Simulation summary

| formula | symmetry | case | method | volume [Å³/atom] | experimental value |
|---|---|---|---|---|---|
| In2Al2P3Sb | R3m | - | hybrid DFT (HSE06) | 25.1 | - |
| hexagonal YBC | No. 187 | - | DFT (r2SCAN) | 10.6 | - |
| trigonal Ga₆P₅Sb | No. 156 | - | PET-OMat-S (machine-learned potential) | 22.2 | - |
| CdHgS2 | I-42d | - | WC | 25.3 | - |
| monoclinic Ge₃S₅Se | No. 8 | - | r²SCAN+D3(BJ) | 20.3 | - |
| monoclinic Rh₁₀ScZr | No. 12 | uniaxial [100] strain of -1.5% | DFT (PBEsol) | 14.3 | - |
| hexagonal In₃Y | No. 194 | - | PET-MAD-S 1.6 (machine-learned potential) | 24.7 | In3Y (Pm-3m): volume 24.33 Å³/atom (diffraction) |
| tetragonal BiY₂O₂ | No. 139 | (100) biaxial strain, ε = +2.4% | r²SCAN+SOC | 20.6 | - |
| tetragonal CdLiKSe₂ | No. 119 | - | DFT (r2SCAN) | 26.0 | - |
| Cd2ZnTe3 | P3m1 | - | hybrid DFT (HSE06) | 33.2 | - |
| Sr2In2O5 | P4/mmm | - | MACE-MPA-0 (machine-learned potential) | 16.0 | Sr2In2O5 (Ima2): volume 15.46 Å³/atom (diffraction) |
| cubic SnAu₄Mg | No. 216 | - | hybrid DFT (HSE06) | 19.9 | - |
| cubic AlY₃N | No. 221 | - | DFT-LDA | 20.5 | - |
| tetragonal NiPd₂Sc₃ | No. 123 | - | DFT-LDA | 16.2 | - |
| monoclinic Bi₂In₆Ca₃Sb | No. 12 | - | DFT-LDA | 25.8 | - |
| orthorhombic CdCa₂Te₂S | No. 71 | - | BEEF-vdW | 29.5 | - |
| cubic NiZnScMg | No. 216 | - | SOGGA | 15.7 | - |
| tetragonal Sr₂SiO₄ | No. 139 | - | AM05 | 12.0 | - |
| tetragonal Mo₅Ta | No. 123 | - | BLYP | 16.8 | - |
| monoclinic Ca₄Sr₂TeSe₅ | No. 5 | - | r²SCAN+D3(BJ) | 28.2 | - |
| LiScPtSn | F-43m | - | rMS-RPBEl | 17.2 | - |
| tetragonal InHg₂AgSe₄ | No. 121 | - | B3PW91 | 29.2 | - |
| tetragonal Ir₃Ru | No. 139 | - | vdW-DF3-opt2 | 14.1 | - |
| tetragonal HfRb₂IBr₅ | No. 107 | - | DFT (PBEsol) | 34.8 | - |
| monoclinic Ba₂Sb₂O₅ | No. 14 | - | DFT (PBEsol) | 17.4 | - |
| trigonal TiWHfN₃ | No. 164 | - | MS-PBEl | 10.4 | - |
| hexagonal InHf₄GeN₂ | No. 187 | - | r²SCAN+SOC | 15.9 | - |
| triclinic PbZrCaO₅ | No. 2 | - | DFT (PBEsol) | 14.0 | - |
| orthorhombic GeS₂ | No. 43 | uniaxial [010] strain of +1.6% | hybrid DFT (HSE06) | 29.3 | unstrained GeS2 (Fdd2): volume 24.82 Å³/atom (diffraction) |
| monoclinic Cd₂Cu₄SiGeS₈ | No. 6 | - | hybrid DFT (HSE06) | 19.8 | - |
| Zr2CdN | Cmcm | - | DFT (r2SCAN) | 17.0 | - |
| trigonal AlGeO₃ | No. 162 | - | MS-B86bl | 11.9 | - |